According to PBE0, cubic CsPbCl3 (Pm-3m) has a calculated band gap of 3.50 eV.
As measured, AgFeSe2 (I-42d) has a band gap of 0.23 eV (chalcopyrite). According to CAM-B3LYP, chalcopyrite AgFeSe<sub>2</sub> (No. 122) (at the r2SCAN geometry) has a calculated band gap of 4.30 eV.
Measurements on Ag2WO4 (Pnn2) find an optical gap of 3.22 eV (at an unstated temperature, on a commercial sample). At the BEEF-vdW level, Ag<sub>2</sub>WO<sub>4</sub> (No. 34) shows a calculated band gap of 1.94 eV.
At the an optimally tuned hybrid with spin-orbit coupling level, K<sub>2</sub>AgVS<sub>4</sub> (No. 70) (structure relaxed with r2SCAN+rVV10) shows a calculated band gap of 2.85 eV.
In experiments on Bi4Ge3O12 (I-43d), the band gap is 4.1 eV (eulytite, 298 K, approximate). At the HSE06 level, BGO (Bi<sub>4</sub>Ge<sub>3</sub>O<sub>12</sub>) shows a calculated band gap of 4.99 eV.
As measured, BiO(IO3) (Pca21) has an optical gap of 3.27 eV (indirect, hydrothermal photocatalyst powder, UV-vis diffuse reflectance Tauc). According to GLLB-SC, BiO(IO<sub>3</sub>) (No. 29) (structure relaxed with r2SCAN+rVV10) has a calculated band gap of 4.08 eV.
Experimentally, TiO2 (I41/amd) has a band gap of 3.2 eV (anatase). At the vdW-DF3-opt2 level, anatase TiO<sub>2</sub> shows a calculated band gap of 2.06 eV.
At the HSE06+D3 level, RbCoF3 (Pm-3m) shows a calculated band gap of 5.09 eV.
At the B3LYP level, BiMg<sub>2</sub>VO<sub>6</sub> (No. 62) shows a calculated band gap of 5.07 eV.
According to vdW-DF2, Tl2Ba2CaCu2O8 (I4/mmm) has a calculated band gap of 0.00 eV.
In experiments on Cs3Bi2Br9 (P-3m1), the optical gap is 2.46 eV (layered vacancy-ordered perovskite, powder, UV-vis reflectance). According to LDA, Cs3Bi2Br9 (P-3m1) has a calculated band gap of 2.17 eV.
According to PBE0, BaZnF4 (Cmc21) has a calculated band gap of 7.79 eV.
In experiments on Cs2AgBiBr6 (Fm-3m), the band gap is 1.95 eV (double perovskite, diffuse reflectance). According to G0W0 from r²SCAN, plus r²SCAN's shift by spin-orbit coupling, Cs2AgBiBr6 (Fm-3m) (on the r2SCAN+rVV10 structure) has a calculated band gap of 2.34 eV.
Measurements on OsSi (P213) find a band gap of 0.34 eV (direct). At the G0W0 from HSE06 level, B20 OsSi (at the r2SCAN geometry) shows a calculated band gap of 0.91 eV.
When YN (Fm-3m) is measured, the band gap is 1.5 eV. According to HSE06, rock-salt YN (No. 225) has a calculated band gap of 1.08 eV.
At the G0W0 from r²SCAN level, La<sub>2</sub>O<sub>2</sub>Te (No. 139) (at the r2SCAN geometry) shows a calculated band gap of 3.26 eV.